First-principles data

formula	space group	case	theory	remark	result	expt.
CdP4	P21/c	-	PBEsol	-	V/N 20 Å³/atom	volume = 20.67 Å³/atom (diffraction)
Li5AuCl6	C2/m	-	PET-MAD-S 1.6 (machine-learned potential)	without LO-TO splitting	ω_max(Γ) 407 1/cm	-
PdRuSi2	P21/m	(001) in-plane biaxial strain of +1%	PBE	-	maximum distance from Si to its first-shell neighbors 3.154 Å; out-of-plane strain ε⊥ for the (001) orientation -0.787 %	-
HfZrGe2O8	P2	+2.25% shear strain between [010] and [001]	r2SCAN	-	direction-averaged hole mass mh (harmonic mean) 1.679 mₑ; strain energy 0.998 meV/atom; σ_shear 1.293 GPa	-
Ag2Ga2SeS3	P1	P1 atomic arrangement with 50% mixed pairs	PBEsol	-	computed Eg 0.0 eV	-
beta-Si3N4	P63/m	started as P63	r2SCAN	doubtful: it includes the strain energy of another functional's geometry	structural energy difference relative to the P63/m form -0.13 meV/atom	-
ordered Ta0.25Nb0.75P	C2	uniaxial ε_[100] = -1.5%, ε⊥ = 0	LDA	-	strain energy 5.342 meV/atom; uniaxial stress (+ tensile, − compressive) -7.588 GPa	-
CuFeMn2O6	R3	-	PBEsol	-	V/N 9 Å³/atom	-
LiNbO3	P4/mbm	-	PBE	doubtful: it includes the strain energy of another functional's geometry	structural energy difference relative to the Pm-3m form -60.07 meV/atom	-
ilmenite NiTiO3	-	-	PBE	-	lattice parameter a 5.066 Å; unit-cell parameter c 13.82 Å; mass density 5.013 g cm⁻³; ⟨dNN⟩ 1.918 Å; shortest center-to-vertex distance in the Ni coordination polyhedron 2.053 Å; maximum distance from Ni to its first-shell neighbors 2.096 Å	a = 5.031, c = 13.788 Å (ilmenite, 298 K), density = 5.08 g/cm³
hollandite KIr4O8	I4/m	-1% uniaxial deformation along [001]	MACE-MPA-0 (machine-learned potential)	-	strain energy 0.764 meV/atom; uniaxial stress (+ tensile, − compressive) -1.877 GPa	-
WSSe	-	two-dimensional crystal, -2% in-plane biaxial strain	HSE03	-	computed Eg 2.1 eV	-
Sr2RuSnO6	I4/m	at 2.5 GPa	r2SCAN+rVV10	doubtful: so small a gap may close between the k-points	computed Eg 0.1 eV	-
pyrite-type MgO2	-	(110) in-plane biaxial strain of +0.5%	HSE06@PBE	-	computed direct band gap 6.656 eV	MgO2 (Pa-3): optical gap = 4.41 eV (nanostructure, UV-Vis absorption)
PdNiAg2	Pmmm	spin polarization neglected	PBE	-	V/N 15 Å³/atom	-
Al2AsBi	P3m1	-	PBE+D3	-	ΔEf -0.1 eV per atom	-
CrTiN2	P4/mmm	-	PBEsol	-	D(E) averaged from about 0.2 eV below to about 0.2 eV above EF 0.394 states/eV per atom; average Fermi velocity 4.922 10⁵ m/s; spin polarization P close to the Fermi level 3.06 %; highest spin moment of any atom 2.288 μB	-
211 MAX phase V2AlC	-	(0001) in-plane biaxial strain of +2%	r2SCAN	-	D(E) averaged from about 0.2 eV below to about 0.2 eV above EF 0.567 states/eV per atom; strain energy 9.751 meV/atom; mean in-plane stress (negative in compression) 6.673 GPa	-
ordered Hf0.5Ti0.5Si2	F222	-	PBEsol	-	D(E) averaged from about 0.2 eV below to about 0.2 eV above EF 0.348 states/eV per atom	-
GaAlAs2	P3m1	at 2 GPa	PBE	-	change in cell volume -2.882 %	-
Pd2LiBi	P4/mmm	P4/mmm atomic arrangement with 33% mixed pairs	PBE	doubtful: it includes the strain energy of another functional's geometry	energy relative to the Fm-3m ordering 107.5 meV/atom	-
ordered Cd0.25Zn0.75Se	Pm	-	PBEsol	-	V/N 24 Å³/atom	-
MgZn4S5	R3m	-	PET-OMat-S (machine-learned potential)	-	lowest zone-centre optic mode frequency (negative when imaginary) 45.37 1/cm	-
MgScGaO4	R3m	(0001) in-plane biaxial strain of +3%	PBEsol	-	direction-averaged hole mass mh (harmonic mean) 1.393 mₑ; strain energy 16.32 meV/atom; mean in-plane stress (negative in compression) 7.516 GPa	-